Simulation summary

compound & symmetry & case & lab value & theory & remark & result \\
\hline
AgCoSi$_{4}$ & R-3m & (11-20) face, 7.6 Å thick film & - & DFT (PBEsol) & - & surface energy σ 1.18 J/m² \\
Sn (elemental tin) & P6$_{3}$/mmc & P on a lattice site (site 1 of 2), 12.5% P-doped & - & DFT (PBEsol) & doubtful & density of states within about 0.4 eV of the Fermi energy 0.219 states/eV per atom \\
ordered Si$_{0.25}$Ge$_{0.75}$O$_{2}$ & P-4m2 & - & - & HSE06+D3(BJ) & - & calculated band gap 5.25 eV \\
pyrite-type platinum dibismuthide & - & Ag substitutional on Pt, 25% Ag-doped & - & PBEsol+SOC & - & density of states within about 0.4 eV of the Fermi energy 0.435 states/eV per atom \\
NPY$_{2}$ & P4/mmm & - & - & PET-OMat-S (machine-learned potential) & - & cell volume per atom 19.1 Å³ per atom \\
GeSb2Se2Te2 & R3m & - & - & rev-vdW-DF2 & - & heat of formation -0.17 eV/atom \\
ordered Sn$_{0.5}$Ge$_{0.5}$S$_{0.5}$Se$_{1.5}$ & P3m1 & P substitutional on Se (site 3 of 3), 1 of 12 replaced & - & DFT-LDA & - & total spin moment m$_{s}$ of the cell 0.913 Bohr magnetons; maximum site-projected spin moment 0.183 Bohr magnetons \\
TaMoS4 & P-6m2 & Sb substituting for Ta, 14.3% Sb & - & PBE+D3(BJ) & - & density of states within about 0.4 eV of the Fermi energy 0.224 states/eV per atom \\
Hf2ZrS5Te & Cm & sheet, 2 layers & - & PBE+D3(BJ) & - & mean nearest-neighbour distance 2.567 Å; height difference Δz between the highest and lowest atoms 9.441 Å; average layer spacing d$_{avg}$ 6.071 Å \\
Ti & Fm-3m & (001) surface, 8.2 Å film & Ti (phase not stated): mean surface energy = 1.69 J/m² (solid-vapor, at the melting point) & DFT (PBE) & - & surface energy σ 1.60 J/m² \\
rocksalt tin(II) selenide & - & (110) face, 6.3 Å thick film & - & LAK & doubtful: it includes the strain energy of another functional's geometry & surface energy σ 0.36 J/m² \\
rocksalt indium mononitride & - & (001) face, 4.7 Å thick film & InN (phase not stated): band gap = 0.7 eV (298 K, low doping, approximate) & LDA (VWN) & - & calculated band gap 0.00 eV \\
HfPRu & P31m & - & - & LAK & - & density of states within about 0.4 eV of the Fermi energy 0.441 states/eV per atom \\
3R-gallium monoselenide & - & two-dimensional crystal, 3 layers thick & GaSe (R3m): band gap = 3.5 eV (film, doped, 1 layer, 77 K, Scanning tunnelling spectroscopy) & DFT (PBE) & - & calculated E$_{g}$ (direct) 1.280 eV \\
ordered Zr$_{0.5}$Ti$_{0.5}$S$_{1.5}$Se$_{0.5}$ & P3m1 & Cl substitutional on S (site 2 of 3), 1 of 12 replaced & - & DFT-LDA & - & density of states within about 0.4 eV of the Fermi energy 0.358 states/eV per atom \\
GeNiPtSi & Pmn2$_{1}$ & - & - & PET-OMat-S (machine-learned potential) & - & arithmetic mean of the Voigt and Reuss shear moduli 52.84 GPa; polycrystalline Young's modulus (Hill) 141.8 GPa \\